In the lab, LaSb (Fm-3m) shows a formation enthalpy of -261.1 kJ/mol (300 K, direct-reaction isoperibol calorimetry).
Task: estimate the HSE06 result for the lanthanum antimonide LaSb (space group P4/mmm) (remark: doubtful: it includes the strain energy of another functional's geometry).
Answer: formation energy -1.23 eV/atom

Task: estimate the r2SCAN+rVV10 result for C7H5Br2NO2 (space group P-1) (+2% uniaxial strain along [010]).
Answer: hole mass (harmonic mean over directions) 2.555 m_e, energy relative to the unstrained cell 0.389 meV/atom and uniaxial stress, positive in tension 0.530 GPa